Calculated properties

Within HSE06+D3(BJ), Ta4Se7S (Cm) is found to have a volume of 20.1 A^3/atom.
Co5Pd (P-3m1) was studied in PBEsol, where its volume equals 11.3 A^3/atom.
tetragonal PbSiGe6 (I-4, tetragonal) was studied in GFN1-xTB (tight binding), where its volume equals 25.7 A^3/atom.
monoclinic Cs2PdTe2 (C2/m, monoclinic) was studied in TPSS, where its volume equals 39.5 A^3/atom.
Within r2SCAN, tetragonal Ba2ZnIn (I4/mmm, tetragonal) is found to have a volume of 36.7 A^3/atom.
NbIrCo (Cmcm) was studied in r2SCAN, where its volume equals 13.8 A^3/atom.
monoclinic VFe2S4 (Cm, monoclinic) was studied in PBEsol, where its volume equals 13.2 A^3/atom.
tetragonal FeMoO4Cl (P4/nmm, tetragonal) was studied in r2SCAN+rVV10 (remark: not the ground state), where its volume equals 16.6 A^3/atom. Experimentally, it has a volume of 16.24 Å³/atom (diffraction).
monoclinic Ni2ZnSn4 (C2/m, monoclinic) was studied in HSE06, where its volume equals 19.4 A^3/atom.
MgZnHf4O10 (Amm2) was studied in PBEsol, where its volume equals 13.1 A^3/atom.
Within r2SCAN, AgBiSF2 (Cmcm) is found to have a volume of 19.7 A^3/atom.
monoclinic BaSrSH2 (C2/m, monoclinic) was studied in r2SCAN, where its volume equals 23.5 A^3/atom.
tetragonal GeTe (P4/m, tetragonal) was studied in PBEsol, where its volume equals 30.6 A^3/atom. Experiment gives GeTe (Fm-3m) a volume of 27.27 Å³/atom (diffraction).
monoclinic ordered InAs0.6Sb0.4 (C2/m, monoclinic) was studied in MACE-MPA-0 (machine-learned potential), where its volume equals 25.5 A^3/atom.
Ca2ZnNSb (P4/mmm) was studied in PET-OMAD-S (machine-learned potential), where its volume equals 19.4 A^3/atom.
Hf3Sb (I-4) was studied in r2SCAN, where its volume equals 22.2 A^3/atom.
monoclinic TaNbN (P21/m, monoclinic) was studied in vdW-DF3-opt1, where its volume equals 13.4 A^3/atom.
Within PET-OMAD-S (machine-learned potential), cubic MgRh2In (Fm-3m, cubic) is found to have a volume of 15.4 A^3/atom.
Within PBEsol, RuSbP (Pmn21) is found to have a volume of 17.5 A^3/atom.
hexagonal Sr4Zn3F14 (P-62m, hexagonal) was studied in PBEsol, where its volume equals 13.4 A^3/atom. Measurements on Sr4Zn3F14 (Cm) find a volume of 13.49 Å³/atom (294 K, diffraction).
monoclinic CsKNa2Se2 (P21/m, monoclinic) was studied in r2SCAN, where its volume equals 31.4 A^3/atom.
tetragonal TaRu3Si2 (P4/mmm, tetragonal) was studied in PET-OMat-S (machine-learned potential), where its volume equals 13.7 A^3/atom.
Within PBEsol, rhombohedral KBr (R3m, rhombohedral) is found to have a volume of 35.3 A^3/atom. As measured, KBr (Fm-3m) has a volume of 35.94 Å³/atom (diffraction).
Within PBEsol, tetragonal ordered Ga0.2Al0.8N (I4/m, tetragonal) is found to have a volume of 8.5 A^3/atom.
Within MACE-MPA-0 (machine-learned potential), La2YLuO6 (R3) is found to have a volume of 15.9 A^3/atom.
orthorhombic CrIr4Ru (Amm2, orthorhombic) was studied in PBEsol, where its volume equals 13.5 A^3/atom.
Within r2SCAN, tetragonal YRh2Zn4 (P42/mnm, tetragonal) is found to have a volume of 16.2 A^3/atom.
Within HSE06, orthorhombic CaPtAuAl2 (Fmm2, orthorhombic) is found to have a volume of 19.7 A^3/atom.
trigonal CsNa2Li3Bi2 (P3m1, trigonal) was studied in r2SCAN, where its volume equals 32.8 A^3/atom.
monoclinic RuAsSe (P21, monoclinic) was studied in r2SCAN, where its volume equals 17.7 A^3/atom.
triclinic Ag2B2TeSe3 (P1, triclinic) was studied in PBEsol, where its volume equals 19.6 A^3/atom.
orthorhombic WAs (Pnma, orthorhombic) was studied in SevenNet-l3i5 (machine-learned potential), where its volume equals 16.6 A^3/atom.